{"formula": "Fe3Co2Ga3", "sg": "Cmmm", "xc": "DFT-PBEsol", "phonon-limited resistivity at 300 K along the best direction [μΩ cm]": 16.86, "mean spin polarisation of a current that phonons alone scatter [%]": 66, "size of the mean spin polarisation of a current that phonons alone scatter [%]": 66, "largest spin polarisation along any direction of a current that phonons alone scatter [%]": 78}
{"formula": "Nb6AlSn", "sg": "Pm-3, #200", "case": "(210) facet", "xc": "DFT-PBEsol", "surface energy [J/m2]": 2.18}
{"formula": "AlSbSiB3N3Te", "sg": "P3", "xc": "r2SCAN+rVV10", "shear modulus [GPa]": 33, "Young's modulus [GPa]": 83}
{"formula": "ReRu2Al3Ge2", "sg": "P4mm, #99", "xc": "DFT-r2SCAN", "formation energy [eV/atom]": -0.47}
{"formula": "TaNb2MoS2", "sg": "P4mm, #99", "xc": "DFT-PBEsol", "net magnetic moment [μB/atom]": 0.00}
{"formula": "O3-sodium cobalt oxide", "case": "(10-11) facet, no spin", "xc": "r2SCAN+rVV10", "surface energy [J/m2]": 1.84}
{"formula": "marcasite-type ruthenium ditelluride", "experiment": "RuTe2 (Pa-3): band gap 0.39 eV (single crystal, optical absorption)", "xc": "DFT-HSE06", "theoretical band gap [eV]": 1.08}
{"formula": "YVB4", "sg": "P6/mmm, #191", "case": "(11-22) facet", "xc": "DFT-r2SCAN", "surface energy [J/m2]": 2.44}